crystal  space group  theory  K_0 [GPa]  lab value
ZnWO4  No. 13  DFT (r2SCAN)  161  bulk modulus 145 GPa (wolframite, powder, high-pressure x-ray diffraction)
δ-Ni2Si  -  DFT (r2SCAN)  215  bulk modulus 147 GPa (orthorhombic Pbnm, x-ray diffraction)
Mn4Al11  P-1  DFT (r2SCAN)  93  -
La2ZnO4  No. 64  DFT (r2SCAN)  135  -
Ti4GaC3 MAX phase  -  DFT (r2SCAN)  187  -
Li2Pd5P3  No. 15  DFT (r2SCAN)  107  -
Cu2GaAlSe4  No. 82  DFT (r2SCAN)  71  -
Rh7Ir5  Cmmm  DFT (r2SCAN)  323  -